First-principles data

Calculations on L10 NiCu (-2.4% equibiaxial strain in (001), other strain components zero) with r²SCAN (remark: without LO-TO splitting) yield a highest Γ-point phonon frequency of 315 cm⁻¹.
Calculations on ScBi2FeO6 [R3] (+2.4% uniaxial strain along [0001]) with RPBE yield a maximum local spin moment of 3.942 Bohr magnetons.
With MACE-MPA-0 (machine-learned potential), we obtain for ordered Ga$_{0.625}$Al$_{0.375}$N [Cm, no. 8] (+1.2% isotropic strain within the (001) plane) a strain energy per atom of 4.038 meV atom⁻¹ and a mean in-plane stress (negative in compression) of 4.692 GPa.
With r²SCAN, we obtain for N2 V1 Zr1 [P-6m2, no. 187] (under an applied pressure of 7.5 GPa) a calculated bandgap of 0.00 eV.
Experiment gives MgCO3 (R-3c) a volume of 9.32 Å³/atom (diffraction). Calculations on magnesite (magnesium carbonate) [R-3c, no. 167] with optB88-vdW yield a V/N of 9.5 Å³ per atom.
Calculations on Ga1 Ir2 Sb1 [P-6m2, no. 187] with DFT-LDA yield an average DOS within approximately ±0.2 eV of the Fermi level of 0.403 states/eV per atom and an average Fermi velocity of 7.209 10⁵ m/s.
Calculations on ordered In$_{0.125}$Al$_{0.875}$N [P4/mmm, no. 123] with GGA-PBEsol yield a conduction-band effective mass of 0.47 m_e.
With PW91, we obtain for anti-Th3P4-type La$_4$Sb$_3$ (under uniaxial strain of -2.4% in the [111] direction, other dimensions fixed) an average DOS within approximately ±0.4 eV of the Fermi level of 0.870 states/eV per atom.